Calculated properties

Al2NP in P3m1, no. 156 by DFT (LDA) -> volume 14.6 Å³ per atom
Si5C3Sn2 in Imm2, no. 44 by PET-MAD-S 1.6 (machine-learned potential) -> volume 16.4 Å³ per atom
Al3CuNi in P3m1, no. 156 by DFT-PBEsol -> volume 14.0 Å³ per atom
ordered Na0.5Li0.5S in C2/m, no. 12 by DFT-PBEsol -> volume 18.3 Å³ per atom
PtRhO4 in Cmmm, no. 65 by DFT-PBE -> volume 10.9 Å³ per atom
Rh3Fe3SiGe2 in P-6, no. 174 by SevenNet-l3i5 (machine-learned potential) -> volume 14.2 Å³ per atom
Cs2PtI6 in Fm-3m by DFT-PBEsol -> volume 39.9 Å³ per atom; vs experimental value: volume 40.73 Å³/atom (diffraction)
GaLu2Mg in Fm-3m, no. 225 by DFT-PBEsol -> volume 21.9 Å³ per atom
GaLiS2 in Pna21, no. 33 by DFT-PBEsol -> volume 20.2 Å³ per atom; vs experimental value: volume 19.90 Å³/atom (diffraction)
Ge2N2O in Cmc21, no. 36 by DFT-PBEsol -> volume 13.8 Å³ per atom; vs experimental value: volume 13.68 Å³/atom (diffraction)
wurtzite GaAs by PET-OMAD-S (machine-learned potential) -> volume 22.7 Å³ per atom; vs experimental value: GaAs (F-43m): volume 22.59 Å³/atom (diffraction)
Ta3As2P in Cmcm, no. 63 by DFT-PBEsol -> volume 16.5 Å³ per atom